Calculated properties

According to PET-OMat (a learned potential that was trained on PBE), at its own relaxed structure and not DFT's, MnP-type IrSi in Pnma has a volume per atom of 14.5 A^3/atom. In experiments on it, the volume is 13.99 Å³/atom (diffraction).
At the AM05 level, rock-salt sodium fluoride shows a volume per atom of 12.8 A^3/atom. Measurements on it find a volume of 12.49 Å³/atom (341 K, diffraction).